Task: estimate the r²SCAN result for tetragonal Fe6AlGe (space group #123).
Answer: net magnetization 1.80 T and spin polarization of the density of states at the Fermi level -34 %

Task: estimate the r²SCAN result for Mn3Pd4Ag (space group Pmmm).
Answer: net magnetization 0.45 T and spin polarization of the density of states at the Fermi level 11 %

Task: estimate the r²SCAN+U result for Mn3V2O8 (space group I-4).
Answer: net magnetization 0.12 T

Q: What does r²SCAN give for monoclinic NiPt (space group #6)?
A: The net magnetization is 0.54 T and the spin polarization of the density of states at the Fermi level is -54 %.
Experiment gives Ni0.5Pt0.5 (alloy, Fm-3m) a saturation moment per atom of 0.22 μB (average moment per atom).

Task: estimate the r²SCAN result for hexagonal Y9Mg4Ir (space group #194).
Answer: net magnetization 0.032 T and spin polarization of the density of states at the Fermi level -23 %

Task: estimate the r²SCAN result for BaSrAg (space group I4mm).
Answer: net magnetization 0.012 T and spin polarization of the density of states at the Fermi level 4 %

Task: estimate the r²SCAN result for hexagonal Y5Sn3Se (space group #193).
Answer: net magnetization 0.013 T and spin polarization of the density of states at the Fermi level 12 %

Q: What does r²SCAN+U give for Na2LiNpO4 (space group P2/m)?
A: The net magnetization is 0.23 T.